First-principles data

HSE predicts that WSnS3Se (Pm) has a calculated band gap of 0.00 eV. GW (G0W0 from r2SCAN) gives C28H12F4N4O2S2 (P-1) a calculated band gap of 1.41 eV. HSE gives NbAs (Pnma) (on the lattice of MoAs) a calculated band gap of 0.00 eV. Experiment gives unstrained NbAs (I41md) a band gap of 0 eV (metallic, no gap). vdW-DF-C09 gives tetragonal CdMoZr2 (No. 123) a calculated band gap of 0.00 eV. r²SCAN gives Al3NiRh (P3m1) a calculated band gap of 0.00 eV. HSE03+SOC gives rhombohedral Al3Ga3InSb7 (No. 160) a calculated band gap of 0.34 eV. WC predicts that rock-salt BaO (strained +1.5% in shear between [001] and [110]) has a calculated band gap of 1.92 eV. Experimentally, unstrained BaO (rocksalt, Fm-3m) has a band gap of 4.0 eV. HSE predicts that BaAs2O6 (C2/c) has a calculated band gap of 5.01 eV. HSE predicts that trigonal MgS4Se2Zn5 (No. 156) (at 1 gigapascals) has a calculated band gap of 2.77 eV. HSE06@PBE predicts that triclinic GeMg2O6Si (No. 1) (+0.75% [001] uniaxial strain) has a calculated band gap of 2.55 eV. HSE gives tetragonal Nb4W5 (No. 139) (+2.4% [110] uniaxial strain) a calculated band gap of 0.00 eV. MVS predicts that monoclinic P3Sr (No. 12) (at 3 gigapascals) has a calculated band gap of 0.00 eV. HSE predicts that tetragonal AgAlKS4Tl (No. 82) has a calculated band gap of 2.24 eV. HSE predicts that cubic CoMoTaTi (No. 216) has a calculated band gap of 0.00 eV. HISS gives orthorhombic Cu3Pt3Rh2 (No. 21) a calculated band gap of 0.00 eV. AM05 gives pyrite-type O2Sn (No. 205) (strained +2.25% in shear between [110] and [001]) a calculated band gap of 0.78 eV. When unstrained O2Sn (phase not stated) is measured, the band gap is 3.6 eV (macroscopic bulk). optB88-vdW predicts that tetragonal Ge4HgIr8Li3 (No. 139) has a calculated band gap of 0.00 eV. HSE gives trigonal Ag3AlGa2S6 (No. 159) a calculated band gap of 2.08 eV. HSE12s gives orthorhombic AgCoCuPt (No. 25) (at the lattice parameters of CoNiAgCu) a calculated band gap of 0.00 eV. MGGAC predicts that tetragonal LaOScSe2 (No. 129) (at the lattice parameters of LaInOSe2) has a calculated band gap of 0.65 eV. AM05 predicts that hexagonal MoPt5 (No. 189) has a calculated band gap of 0.00 eV. HSE06+D3(BJ) gives HfMo2Se8 (P-3m1) a calculated band gap of 0.62 eV. r2SCAN0 gives chalcopyrite CuInTe2 a calculated band gap of 1.84 eV. Experiment gives it a band gap of 0.95 eV. LDA predicts that orthorhombic BiSc2Te3Y2 (No. 65) has a calculated band gap of 0.00 eV. HSE gives orthorhombic Al4Cu2Ir (No. 65) (at 4.5 gigapascals) a calculated band gap of 0.00 eV. GGA-PBEsol predicts that orthorhombic Au5CaSi2 (No. 71) (-1% [010] uniaxial strain) has a calculated band gap of 0.00 eV. HSE predicts that tetragonal Fe5Ga4Mn (No. 123) (strained +2.25% in shear between [100] and [001]) (remark: doubtful: it relaxed to a cell whose proportions differ from the given one's by over 8%) has a calculated band gap of 0.00 eV. SOGGA11-X gives monoclinic Cl2PbSSr (No. 10) (at the lattice parameters of SrCaSCl2) a calculated band gap of 4.59 eV. LDA gives tetragonal NbNiTa (No. 129) (at the lattice parameters of TaNbPd) a calculated band gap of 0.00 eV. GGA-PBEsol predicts that Tl2Pd3Se4 (Fmmm) (on the lattice of Tl2Ni3Se4) has a calculated band gap of 0.00 eV. HSE gives tetragonal Ag2InS4Tl (No. 82) a calculated band gap of 0.89 eV. GGA-PBEsol gives PbZn3Se3Te (Imm2) a calculated band gap of 0.36 eV.